At the PBE level, PtIr in Pm-3m shows an E_form of 0.4 eV per atom. According to rev-vdW-DF2, MoWP2I2 in P-6m2 has a volume per atom of 20 Å³/atom. At the r2SCAN level, ordered Si0.5Sn0.5 in P3m1 shows a calculated smallest direct gap of 0.746 eV. At the PBE+D3(BJ) level, ZrS2 (zirconium disulfide) in P-3m1 (under biaxial strain of -1.5% in the (0001) plane) shows an out-of-plane strain ε⊥ for the (0001) orientation of 0.553 %. At the optB86b-vdW level, InGaO3 in C2/m shows an average electron effective mass of 0.19 m0. At the revPBE level, Pb2Hg2SSe3 in Pm (on the lattice of Pb2Cd2SSe3) shows a calculated energy gap of 0.0 eV. At the HSE06 level, a 2D slab of CrOCl (chromium(III) oxychloride) shows an electron affinity (EA) of 4.2 eV. According to PET-OMat-S (machine-learned potential), Bi2ZrCd in R-3m has an E_form of -0.1 eV per atom. At the r2SCAN level, CoCu2 in I4/mmm shows a magnetic moment of 0.6 Bohr magnetons per atom. According to SCAN, TaInSe4 in P2/m has a mean density of states in a window of roughly ±0.2 eV centred on EF of 0.166 states/eV per atom. At the r2SCAN+rVV10 level, FeBi2LaO6 in R3 shows a largest single-site spin moment (m_max) of 4.080 μB. According to PBE, InNaS2 in R-3m (under biaxial strain of +1.2% in the (0001) plane) has an out-of-plane strain ε⊥ for the (0001) orientation of -0.774 %. At the r2SCAN level, CuIn2GeO6 in P-6m2 (+1.2% biaxial strain in the (0001) plane) shows an out-of-plane strain ε⊥ for the (0001) orientation of -1.417 %. At the r2SCAN level, B2NP in P-6m2 shows a hole effective mass mh* harmonically averaged over directions of 0.129 m0. According to r2SCAN, Mg6BSi2 in P-62m (constrained to the Ti6BSi2 lattice) has a DOS(EF) of 0.250 states/eV per atom. According to PET-OMat-S (machine-learned potential), Hg3Pb2S4Se in Imm2 has a lowest Γ-point phonon frequency excluding acoustic modes (imaginary reported as negative) of -30.13 cm-1. According to LDA, GeSi2 in Imma (under an applied pressure of 3 GPa) (remark: without LO-TO splitting) has a top zone-centre optical mode of 523 cm-1. According to revPBE, Sr2SeSO6 in Pm has a calculated energy gap of 3.8 eV. At the r2SCAN level, VHfAsP in Imm2 shows a magnetic moment of 0.2 Bohr magnetons per atom. At the PBE level, Al2Mo3Ti3C4 in P-3m1 (under an applied pressure of 8 GPa) (remark: doubtful: the average over energy may be far from the value at the Fermi level itself, and can even change the other way) shows a mean density of states in a window of roughly ±0.4 eV centred on EF of 0.436 states/eV per atom. According to MACE-MPA-0 (machine-learned potential), alpha-Ga2O3 in R-3c has a volume per atom of 10 Å³/atom. Experiment gives Ga2O3 (C2/m) a volume of 10.44 Å³/atom (273 K, diffraction). At the LDA level, Cu3ScSe3 in R-3 (remark: doubtful: the result may owe much to the strain of another method's geometry) shows an average electron effective mass of 0.22 m0. According to PBE, CaIrO3 (calcium iridate) in I4/mcm has a calculated density of 7.730 g cm⁻³, an average nearest-neighbor distance of 2.076 Å, a unit cell dimension a of 5.564 Å, a c of 7.779 Å and an Ir-site bond length averaged over the 6 nearest neighbours of 2.020 Å. According to PBEsol, 21R-SiC in R3m (-0.8% biaxial strain in the (0001) plane) has a hole effective mass mh* harmonically averaged over directions of 0.723 m0, an elastic strain energy of 2.548 meV atom⁻¹ and a mean in-plane stress σ∥ (positive = tensile) of -4.926 GPa. In the lab, unstrained SiC (phase not stated) shows a hole mass of 1 m_e (mean value).